First-principles data

MgFe2O4 in Imma / PBE+D3 (remark: D3 may have made this false; without LO-TO splitting) / highest optical phonon frequency at Γ 623 cm^-1
CdO in Fm-3m / r2SCAN (remark: without LO-TO splitting) / highest optical phonon frequency at Γ 264 cm^-1; vs experimental value: highest zone-centre phonon 262 cm⁻¹ (rocksalt, infrared measurements)
pyrochlore Ti2Y2O7 / PBEsol, harmonic, on the crystal relaxed again in that (remark: without LO-TO splitting) / highest optical phonon frequency at Γ 772 cm^-1
cubic CoKF3 / PBE (remark: without LO-TO splitting) / highest optical phonon frequency at Γ 378 cm^-1; vs experimental value: highest zone-centre phonon 423 cm⁻¹ (at room temperature, by infrared reflectivity, on a single crystal)
Sn4As3 in R-3m / PBEsol, harmonic, on the crystal relaxed again in that (remark: without LO-TO splitting) / highest optical phonon frequency at Γ 165 cm^-1; vs experimental value: Sn4As3 (R3m): highest zone-centre phonon 178 cm⁻¹ (single crystal, polarized Raman)
Al14Ca12O33 in I-4 / rVV10 (remark: without LO-TO splitting) / highest optical phonon frequency at Γ 897 cm^-1
NaI in Fm-3m / HSE06+D3 (remark: without LO-TO splitting) / highest optical phonon frequency at Γ 138 cm^-1; vs experimental value: NaI (Fm-3m): highest zone-centre phonon 115 cm⁻¹ (film, far-infrared transmission)
Ag2MoO4 in Fd-3m / optB86b-vdW (remark: without LO-TO splitting) / highest optical phonon frequency at Γ 830 cm^-1; vs experimental value: highest zone-centre phonon 872 cm⁻¹ (powder, 295 K, micro-Raman)